First-principles data

- TaW2N3 (P63mc): r²SCAN unit-cell parameter a 2.989 angstrom, unit cell dimension c 18.82 angstrom, mass density 13.48 g cm⁻³, mean NN distance 1.969 angstrom
- N2 O2 Pt1 (R3̄m), (0001) in-plane biaxial strain of +3%: HSE06+D3 unit-cell parameter a 3.215 angstrom, mass density 5.921 g cm⁻³, mean NN distance 1.668 angstrom, minimum first-shell distance around Pt 2.045 angstrom, largest Pt–ligand distance in the first coordination shell 2.045 angstrom, (0001) out-of-plane strain -2.138 %
- NaRa2O6Br (Fm-3m): HSE unit-cell parameter a 8.342 angstrom, mass density 7.449 g cm⁻³, mean NN distance 2.080 angstrom, minimum first-shell distance around O 1.783 angstrom, largest O–ligand distance in the first coordination shell 1.783 angstrom
- strontium orthogermanate (Ama2): r²SCAN unit-cell parameter a 7.916 angstrom, cell parameter along the b axis 9.329 angstrom, unit cell dimension c 5.881 angstrom, mass density 4.770 g cm⁻³, mean NN distance 1.940 angstrom, minimum first-shell distance around O 1.757 angstrom
- Ir1 Pt3 Rh4 (R3̄m), pressurized to 3 GPa: r²SCAN unit-cell parameter a 5.441 angstrom, unit cell dimension c 13.31 angstrom, mass density 17.36 g cm⁻³, mean NN distance 2.718 angstrom, minimum first-shell distance around Rh 2.718 angstrom, largest Rh–ligand distance in the first coordination shell 2.721 angstrom
- In3 Pt2 (C2/m): r²SCAN unit-cell parameter a 7.921 angstrom, cell parameter along the b axis 4.568 angstrom, unit cell dimension c 5.561 angstrom, mass density 12.12 g cm⁻³, mean NN distance 2.730 angstrom, mean Pt–neighbor distance (7 nearest neighbors) 2.798 angstrom
- Ba3 Hf1 O9 Sn2 (P3̄m1): r²SCAN unit-cell parameter a 5.862 angstrom, unit cell dimension c 7.181 angstrom, mass density 7.551 g cm⁻³, mean NN distance 2.239 angstrom
- ZrSHCl (R3m), +2.4% uniaxial strain along [1-100]: r²SCAN+D3(BJ) unit-cell parameter a 3.554 angstrom, unit cell dimension c 19.11 angstrom, mass density 3.864 g cm⁻³, mean NN distance 2.312 angstrom, minimum first-shell distance around Cl 2.632 angstrom, largest Cl–ligand distance in the first coordination shell 2.731 angstrom
- Co1 Cu5 (P2/m): r²SCAN unit-cell parameter a 3.619 angstrom, cell parameter along the b axis 3.596 angstrom, unit cell dimension c 5.608 angstrom, mass density 9.060 g cm⁻³, mean NN distance 2.521 angstrom, mean Co–neighbor distance (12 nearest neighbors) 2.535 angstrom
- iron diboride (Pmmn): GGA-PBEsol unit-cell parameter a 2.752 angstrom, cell parameter along the b axis 4.373 angstrom, unit cell dimension c 3.733 angstrom, mass density 5.728 g cm⁻³, mean NN distance 1.869 angstrom
- KAlSeTe (I212121), +1.2% uniaxial strain along [010]: r²SCAN unit-cell parameter a 7.299 angstrom, cell parameter along the b axis 7.719 angstrom, unit cell dimension c 9.307 angstrom, mass density 3.454 g cm⁻³, mean NN distance 2.698 angstrom, minimum first-shell distance around Te 2.628 angstrom
- PbBrI (R-3m), -1% biaxial strain in the (0001) plane: HSE06+D3 unit-cell parameter a 4.494 angstrom, unit cell dimension c 41.39 angstrom, mass density 5.697 g cm⁻³, mean NN distance 3.139 angstrom, minimum first-shell distance around I 3.223 angstrom, largest I–ligand distance in the first coordination shell 3.223 angstrom
- Cu1 S2 Sc1 (R3̄m): r²SCAN unit-cell parameter a 3.791 angstrom, unit cell dimension c 20.95 angstrom, mass density 3.297 g cm⁻³, mean NN distance 2.235 angstrom
- Pt2 Se5 Ta1 Te1 (Cm): r²SCAN+D3(BJ) unit-cell parameter a 13.53 angstrom, cell parameter along the b axis 3.641 angstrom, unit cell dimension c 8.522 angstrom, mass density 8.955 g cm⁻³, mean NN distance 2.520 angstrom, β (conventional cell) 104.9 deg
- delafossite YCuO₂ (R3̄m), (112̄0) in-plane biaxial strain of +1%: r²SCAN unit-cell parameter a 3.552 angstrom, unit cell dimension c 17.17 angstrom, mass density 4.943 g cm⁻³, mean NN distance 1.937 angstrom, minimum first-shell distance around Y 2.287 angstrom, largest Y–ligand distance in the first coordination shell 2.302 angstrom; vs measured: unstrained YCuO2 (3-layer polytype, R-3m): a = 3.53, c = 17.13 Å (powder)
- indium phosphide (Cmc2₁): r²SCAN unit-cell parameter a 4.171 angstrom, cell parameter along the b axis 7.219 angstrom, unit cell dimension c 6.845 angstrom, mass density 4.699 g cm⁻³, mean NN distance 2.556 angstrom, mean P–neighbor distance (4 nearest neighbors) 2.558 angstrom; vs measured: InP (F-43m): density = 4.81 g/cm³
- SnSi2Ge3 (Cm): r²SCAN unit-cell parameter a 13.43 angstrom, cell parameter along the b axis 4.052 angstrom, unit cell dimension c 5.742 angstrom, mass density 4.611 g cm⁻³, mean NN distance 2.428 angstrom, β (conventional cell) 115.2 deg
- ordered Mg₀.₅Cd₀.₅S₀.₅Se₀.₅ (Pmm2), pressurized to 0.5 GPa: r²SCAN unit-cell parameter a 4.162 angstrom, cell parameter along the b axis 4.182 angstrom, unit cell dimension c 5.848 angstrom, mass density 4.043 g cm⁻³, mean NN distance 2.505 angstrom, minimum first-shell distance around Mg 2.456 angstrom
- Al1 O1 Sc3 (P6₃/mmc): r²SCAN unit-cell parameter a 6.202 angstrom, unit cell dimension c 5.128 angstrom, mass density 3.458 g cm⁻³, mean NN distance 2.386 angstrom
- pyrochlore lutetium stannate: r²SCAN unit-cell parameter a 10.30 angstrom, mass density 8.502 g cm⁻³, mean NN distance 2.095 angstrom; vs measured: a = 10.294 Å (pyrochlore)
- layered LiRhO₂ (R3̄m): r²SCAN unit-cell parameter a 3.042 angstrom, unit cell dimension c 14.05 angstrom, mass density 6.273 g cm⁻³, mean NN distance 2.088 angstrom; vs measured: a = 3.018, c = 14.2 Å (powder)
- La1 Lu3 O6 (Pmn2₁): r²SCAN unit-cell parameter a 3.300 angstrom, cell parameter along the b axis 5.965 angstrom, unit cell dimension c 13.16 angstrom, mass density 9.743 g cm⁻³, mean NN distance 2.261 angstrom, minimum first-shell distance around O 2.165 angstrom
- silver carbonate (P2₁/m), pressurized to 7.5 GPa: r²SCAN unit-cell parameter a 2.982 angstrom, cell parameter along the b axis 9.460 angstrom, unit cell dimension c 4.781 angstrom, mass density 6.792 g cm⁻³, mean NN distance 1.597 angstrom, minimum first-shell distance around C 1.276 angstrom; vs measured: Ag2CO3 (P21/m): a = 4.852, b = 9.549, c = 3.254 Å (295 K, synchrotron X-ray powder diffraction, on the paper's own axes); Ag2CO3 (P21/m) at ambient pressure: density = 6.08 g/cm³ (298 K)
- Al1 Ge1 Mn2 (I4mm), under uniaxial strain of -1% in the [110] direction: r²SCAN unit-cell parameter a 2.732 angstrom, unit cell dimension c 14.19 angstrom, mass density 6.571 g cm⁻³, mean NN distance 2.417 angstrom, minimum first-shell distance around Mn 2.323 angstrom, largest Mn–ligand distance in the first coordination shell 2.943 angstrom
- La1 Lu1 Nb2 O8 (Cm), (001) in-plane biaxial strain of +1%: r²SCAN unit-cell parameter a 15.08 angstrom, cell parameter along the b axis 3.929 angstrom, unit cell dimension c 5.481 angstrom, mass density 6.423 g cm⁻³, mean NN distance 1.998 angstrom, minimum first-shell distance around O 1.819 angstrom
- Be1 S2 Zn1 (P4̄m2): r²SCAN unit-cell parameter a 3.610 angstrom, unit cell dimension c 5.186 angstrom, mass density 3.404 g cm⁻³, mean NN distance 2.184 angstrom, minimum first-shell distance around Zn 2.307 angstrom, largest Zn–ligand distance in the first coordination shell 2.307 angstrom
- ordered Mg₀.₈Zn₀.₂S₀.₆Se₀.₄ (R3m), (0001) in-plane biaxial strain of +1%: r²SCAN unit-cell parameter a 4.084 angstrom, unit cell dimension c 49.22 angstrom, mass density 2.920 g cm⁻³, mean NN distance 2.448 angstrom, minimum first-shell distance around S 2.338 angstrom, largest S–ligand distance in the first coordination shell 2.479 angstrom
- C2 Cr2 Nb1 (R3̄m), under uniaxial strain of -0.75% in the [11̄00] direction: r²SCAN unit-cell parameter a 2.955 angstrom, unit cell dimension c 20.63 angstrom, mass density 7.020 g cm⁻³, mean NN distance 2.003 angstrom, minimum first-shell distance around Cr 1.948 angstrom, largest Cr–ligand distance in the first coordination shell 1.951 angstrom
- As3 Ga7 P3 Sb1 (R3m), under uniaxial strain of -1.2% in the [0001] direction: r²SCAN unit-cell parameter a 3.997 angstrom, unit cell dimension c 67.67 angstrom, mass density 4.935 g cm⁻³, mean NN distance 2.402 angstrom, minimum first-shell distance around Ga 2.333 angstrom, largest Ga–ligand distance in the first coordination shell 2.614 angstrom
- C2 Ge2 Pb3 Sn1 (Pmm2): r²SCAN unit-cell parameter a 3.894 angstrom, cell parameter along the b axis 4.139 angstrom, unit cell dimension c 12.02 angstrom, mass density 7.795 g cm⁻³, mean NN distance 2.421 angstrom, minimum first-shell distance around Sn 2.274 angstrom
- Ba4N2HBr (R-3m), -1.5% biaxial strain in the (0001) plane: r²SCAN unit-cell parameter a 4.015 angstrom, unit cell dimension c 44.91 angstrom, mass density 5.229 g cm⁻³, mean NN distance 2.877 angstrom, minimum first-shell distance around Br 3.442 angstrom, largest Br–ligand distance in the first coordination shell 3.442 angstrom
- chalcopyrite cadmium tin arsenide, under uniaxial strain of +3% in the [110] direction: r²SCAN unit-cell parameter a 6.236 angstrom, unit cell dimension c 11.81 angstrom, mass density 5.511 g cm⁻³, mean NN distance 2.634 angstrom, minimum first-shell distance around As 2.625 angstrom, largest As–ligand distance in the first coordination shell 2.687 angstrom; vs measured: unstrained CdSnAs2 (chalcopyrite, I-42d): a = 6.092 Å (X-ray diffraction), density = 5.72 g/cm³